* RbCdCl2Br (space group P4/mmm): hybrid DFT (HSE06) elastic stiffness coefficient c33 52.35 GPa, elastic stiffness coefficient c44 10.24 GPa, isotropic Poisson ratio (VRH) 0.308, longitudinal sound speed in the polycrystalline material 3.591 km s⁻¹, speed of sound (shear waves, polycrystal) 1.892 km s⁻¹, Debye characteristic temperature from elastic data 201.6 K
* CdHg7S6Se2 (space group P3m1): DFT (LDA) (remark: doubtful: it includes the strain energy of another functional's geometry) enthalpy of formation -0.3 eV per atom
* Al2Ru (space group P4/mmm): DFT (LDA) computed bandgap energy 0.0 eV; vs experimental value: Al2Ru (Fddd): band gap = 0.3 eV (polycrystal, 95% dense, Arrhenius fit of resistivity above 500 K)
* Cr2TeO6 (space group P42/mnm), no spin: DFT (PBEsol) total energy with respect to the ferromagnetically initialized calculation 563.1 meV per Cr atom
* Au2CdPbS3Te (space group Cm): DFT (LDA) (remark: doubtful: it includes the strain energy of another functional's geometry) enthalpy of formation -0.1 eV per atom
* Cu4In3 (space group I4/mmm): DFT (PBEsol) atomic volume 16 A^3/atom
* C11H15AgCl2N2O2 (space group P1): r2SCAN+D3(BJ)-ATM atomic volume 10 A^3/atom
* HfPdMn (space group I4mm): DFT (PBEsol) speed of sound (shear waves, polycrystal) 2.238 km s⁻¹, Debye characteristic temperature from elastic data 295.9 K
* BaMn2As2O (space group P4/mmm), uud state: DFT (PBEsol) DOS near EF (about ±0.4 eV) 0.599 states/eV per atom, spin polarization near the Fermi level -9.86 %, maximum local spin moment 3.072 Bohr magnetons, energy relative to the solution from a ferromagnetic initial guess 9.973 meV per Mn atom
* CoNi4Al5 (space group P3m1), at 2 GPa: EAM (force field) atomic volume 12 A^3/atom
* CrRuP (space group Pnma), +2.4% biaxial strain parallel to (001), zero out-of-plane strain: hybrid DFT (HSE06) magnetization M 0.0 μB per atom
* rock-salt SnTe (space group Fm-3m), -0.8% uniaxial strain along [001]: DFT (PBEsol) atomic volume 31 A^3/atom; vs experimental value: unstrained SnTe (Fm-3m): volume = 31.11 Å³/atom (diffraction)
* IrAuF6 (space group R-3): BLYP magnetization M 0.2 μB per atom
* CoNi3Cu2 (space group P3m1), under uniaxial strain of -1.2% in the [11-20] direction: EAM (force field) atomic volume 11 A^3/atom
* RbLuO2 (space group R-3m), on the lattice of RbScO2: DFT (PBEsol) (remark: without LO-TO splitting) maximum zone-center phonon frequency (no LO-TO splitting) 544 cm^-1
* CrCoPt6 (space group P4mm), +2% (001) biaxial strain: PET-OMat-S (machine-learned potential) strain energy Es 7.713 meV per atom, avg. in-plane stress (+ = tension) 4.074 GPa
* β-acetonitrile (C2H3N), pressure: 2 GPa: evGW0@PBEsol computed bandgap energy 10.2 eV
* Pt2CuAl4 (space group C2/m): PET-OMat-S (machine-learned potential) Voigt–Reuss–Hill shear modulus 39.94 GPa, polycrystalline Young's modulus (Hill) 107.4 GPa, isotropic Poisson ratio (VRH) 0.345, longitudinal sound speed in the polycrystalline material 4.331 km s⁻¹, speed of sound (shear waves, polycrystal) 2.109 km s⁻¹, Debye characteristic temperature from elastic data 287.1 K
* Y6As5S (space group C2/m), +1% (001) biaxial strain: SCAN+rVV10 computed bandgap energy 0.0 eV
* Mn3Fe3Co2Pt2 (space group P4mm): DFT (PBEsol) DOS near EF (about ±0.2 eV) 1.138 states/eV per atom, spin polarization near the Fermi level 4.02 %
* Ge2SSeTe2 (space group P2), on the lattice of Sn2SSeTe2: B1WC strong optical absorption onset E_onset at 10 μm⁻¹ 1.471 eV, reflectance (589 nm) 50.64 %, refractive index at 589 nm 4.395, optical extinction coefficient at a wavelength of 589 nm 2.551, refractive index at 193 nm 1.530, optical extinction coefficient at a wavelength of 193 nm 1.951
* NiAs-type IrSn (space group P6_3/mmc), +0.75% (11-20) biaxial strain: DFT (r2SCAN) lattice constant a 4.007 Å, length of lattice vector c 5.685 Å, density 13.17 g cm⁻³, mean nearest-neighbor separation 2.705 Å, minimum first-shell distance around Ir 2.705 Å, longest center-to-vertex distance in the Ir coordination polyhedron 2.842 Å; vs experimental value: unstrained IrSn (NiAs type, P63/mmc): a = 3.988, c = 5.567 Å (298 K)
* Ga2STe2 (space group R-3m): DFT (r2SCAN) DOS near EF (about ±0.2 eV) 0.349 states/eV per atom
* Y3PdZn2 (space group P4/mmm), under uniaxial strain of -1.2% in the [001] direction: PET-OMat-S (machine-learned potential) atomic volume 22 A^3/atom
* HfSe2 (space group Pnma): optPBE-vdW Voigt–Reuss–Hill shear modulus 23.73 GPa, polycrystalline Young's modulus (Hill) 64.62 GPa, isotropic Poisson ratio (VRH) 0.361, longitudinal sound speed in the polycrystalline material 3.536 km s⁻¹, speed of sound (shear waves, polycrystal) 1.648 km s⁻¹
* YPt3Ge (space group P4mm): MACE-MPA-0 (machine-learned potential) enthalpy of formation -0.9 eV per atom
* Rb2AuBr7 (space group I4/mmm): M06-SX average electron effective mass 0.47 m0
* Mg2GaAl3O8 (space group R3m), +2.4% biaxial strain parallel to (10-10), zero out-of-plane strain: GW (G0W0 from r2SCAN) computed lowest direct bandgap 5.978 eV
* Bi2SbGaS6 (space group R3m): r2SCAN+D3(BJ)-ATM (remark: doubtful) average electron effective mass 0.35 m0
* CrPt (space group Pmma), -1% (001) biaxial strain: DFT (r2SCAN) atomic volume 14 A^3/atom
* Cd3AsCl2Br (space group Pm): hybrid DFT (HSE06) computed lowest direct bandgap 1.642 eV
* PbBi2S4 (space group R-3m): r2SCAN+rVV10 enthalpy of formation -0.5 eV per atom